rhombohedral ordered Sn₀.₂Si₀.₃Ge₀.₅ (R3m, no. 160) / r²SCAN / volume per atom 24 Å3/atom
α-quartz GeO₂ (P3₁21, no. 152), (0001) plane strained biaxially by -1.5% / r²SCAN / volume per atom 13 Å3/atom [experiment: unstrained GeO2 (P3121): volume 13.54 Å³/atom (298 K, diffraction)]
hexagonal CaP (P6̄m2, no. 187) / PBEsol / volume per atom 23 Å3/atom
tetragonal Y₄MnFeZn₂C₂ (I4/mmm, no. 139) / PET-OMat-S (machine-learned potential) / volume per atom 18 Å3/atom